Al3P2As (P3m1, trigonal) (+2.4% (0001) biaxial strain, out-of-plane dimension fixed) was studied in SCAN, where its orientationally averaged effective hole mass (harmonic average) equals 0.317 m₀, its energy relative to the unstrained structure equals 15.50 meV per atom and its average in-plane normal stress (+ tensile, − compressive) equals 4.678 GPa.
Within r2SCAN, InScAl2N4 (P3m1) is found to have an orientationally averaged effective hole mass (harmonic average) of 0.851 m₀.
Pb2TiSnO6 (P4mm, tetragonal) (+1.2% equibiaxial strain in (110)) was studied in PBEsol, where its orientationally averaged effective hole mass (harmonic average) equals 0.666 m₀, its energy relative to the unstrained structure equals 2.354 meV per atom and its average in-plane normal stress (+ tensile, − compressive) equals 2.665 GPa.
Within LDA, pyrophanite (MnTiO3) (R-3, rhombohedral) (+3.38% [1-100]/[11-20] shear strain) (remark: doubtful) is found to have an orientationally averaged effective hole mass (harmonic average) of 4.020 m₀.
Within PBEsol, BAlN2 (P-4m2, tetragonal) (-0.5% equibiaxial strain in (001)) (remark: doubtful) is found to have an orientationally averaged effective hole mass (harmonic average) of 0.713 m₀.
Within rev-vdW-DF2, 3R-MoSe2 (R3m, rhombohedral) (+1.5% (0001) biaxial strain, out-of-plane dimension fixed) is found to have an orientationally averaged effective hole mass (harmonic average) of 0.888 m₀, an energy relative to the unstrained structure of 6.064 meV per atom and an average in-plane normal stress (+ tensile, − compressive) of 2.987 GPa. In experiments on MoSe2 (P63/mmc), the hole mass is 0.6 m_e (monolayer, 80 K, micro-ARPES).
Within PBEsol, CdHgPBr (Pmm2) (at 2 GPa) (remark: doubtful) is found to have an orientationally averaged effective hole mass (harmonic average) of 0.438 m₀.
ordered Cd0.5Zn0.5S (Ima2, orthorhombic) (-4.5% equibiaxial strain in (100)) was studied in PBE, where its orientationally averaged effective hole mass (harmonic average) equals 0.481 m₀, its energy relative to the unstrained structure equals 31.29 meV per atom and its average in-plane normal stress (+ tensile, − compressive) equals -4.629 GPa.
Al3As2Sb (I-4m2, tetragonal) (+1.5% uniaxial deformation along [001], cell otherwise fixed) was studied in PBE+D3(BJ), where its orientationally averaged effective hole mass (harmonic average) equals 0.205 m₀.
Within PBE, SnGe2SiO8 (Pmmm) is found to have an orientationally averaged effective hole mass (harmonic average) of 1.415 m₀, a Voigt–Reuss–Hill shear modulus of 118.8 GPa, a Young's modulus (Voigt–Reuss–Hill average) of 299.8 GPa, a Poisson's ratio (Hill) of 0.261 and an aggregate compressional wave velocity V_P of 7.972 km/s.
Ti2N2O (Cc, monoclinic) was studied in PBE (remark: doubtful), where its orientationally averaged effective hole mass (harmonic average) equals 1.430 m₀.
Al4SnO8 (C2/m, monoclinic) (+1.5% (001) biaxial strain, out-of-plane dimension fixed) was studied in PBEsol, where its orientationally averaged effective hole mass (harmonic average) equals 4.624 m₀, its energy relative to the unstrained structure equals 6.168 meV per atom and its average in-plane normal stress (+ tensile, − compressive) equals 6.045 GPa.
Within PBE, SiGe (Pmma) (remark: doubtful: the gap is so narrow that the bands may be inverted) is found to have an orientationally averaged effective hole mass (harmonic average) of 0.126 m₀.
Within optB88-vdW, ScGaO3 (Pm-3m, cubic) is found to have an orientationally averaged effective hole mass (harmonic average) of 0.688 m₀, a Voigt–Reuss–Hill shear modulus of 98.25 GPa, a Young's modulus (Voigt–Reuss–Hill average) of 251.7 GPa, an elastic tensor component C11 of 353.7 GPa and an elastic tensor component C12 of 110.8 GPa.
Within LDA, Na6Cr2O8BrCl (P4mm, tetragonal) (remark: doubtful) is found to have an orientationally averaged effective hole mass (harmonic average) of 4.479 m₀.
Within r2SCAN+D3(BJ)-ATM, CuAlTi2O6 (R3, rhombohedral) (remark: doubtful) is found to have an orientationally averaged effective hole mass (harmonic average) of 5.178 m₀.
3C-SiC (F-43m) (+3.6% shear strain between [001] and [110]) was studied in PBE, where its orientationally averaged effective hole mass (harmonic average) equals 0.511 m₀, its energy relative to the unstrained structure equals 10.23 meV per atom and its shear stress component equals 8.559 GPa. In experiments on unstrained SiC (3C, F-43m), the hole mass is 0.45 m_e.
Within r2SCAN, Na2Li2TeSe (R3m, rhombohedral) is found to have an orientationally averaged effective hole mass (harmonic average) of 0.675 m₀.
Hg3AsSe4I (P63mc, hexagonal) (pressurized to 3 GPa) was studied in PBEsol, where its orientationally averaged effective hole mass (harmonic average) equals 0.906 m₀.
Within LDA, Ba3Sc2O5F2 (I4/mmm, tetragonal) is found to have an orientationally averaged effective hole mass (harmonic average) of 1.880 m₀.
demicheleite-(Cl) (BiSCl) (+0.5% equibiaxial strain in (001)) was studied in LDA, where its orientationally averaged effective hole mass (harmonic average) equals 0.594 m₀.
Within PBEsol, MgSO4 (Cmcm, orthorhombic) (-2.25% uniaxial deformation along [010], cell otherwise fixed) is found to have an orientationally averaged effective hole mass (harmonic average) of 2.018 m₀, an energy relative to the unstrained structure of 2.882 meV per atom and a σ (uniaxial, tension positive) of -3.073 GPa.
Y2Si2O7 (P21/m) was studied in PBE, where its orientationally averaged effective hole mass (harmonic average) equals 4.258 m₀.
Zr4S7Se (R3m) was studied in PBEsol (remark: doubtful: the gap is so narrow that the bands may be inverted), where its orientationally averaged effective hole mass (harmonic average) equals 0.457 m₀.
LaSc2SbO6 (R32, rhombohedral) was studied in PBE, where its orientationally averaged effective hole mass (harmonic average) equals 2.034 m₀.
CdI2-type HfS2 (+3% equibiaxial strain in (0001)) was studied in PBE, where its orientationally averaged effective hole mass (harmonic average) equals 0.678 m₀.
KScHf2O6 (I-42m) was studied in PBEsol, where its orientationally averaged effective hole mass (harmonic average) equals 1.192 m₀.
Within r2SCAN+D3(BJ), Cs3HI2 (P4/mmm) is found to have an orientationally averaged effective hole mass (harmonic average) of 2.320 m₀.
Within WC, LaYAl2O6 (I-42m, tetragonal) (remark: doubtful) is found to have an orientationally averaged effective hole mass (harmonic average) of 1.079 m₀.
ordered WS1.5Te0.5 (Pmc21, orthorhombic) (-3.6% uniaxial deformation along [100], cell otherwise fixed) was studied in PBE, where its orientationally averaged effective hole mass (harmonic average) equals 1.083 m₀.
Within LDA, HfSnSSe3 (P3m1, trigonal) (+2% (0001) biaxial strain, out-of-plane dimension fixed) is found to have an orientationally averaged effective hole mass (harmonic average) of 0.287 m₀.
Within PBE, ordered AlP0.5As0.5 (P-4m2, tetragonal) is found to have an orientationally averaged effective hole mass (harmonic average) of 0.281 m₀.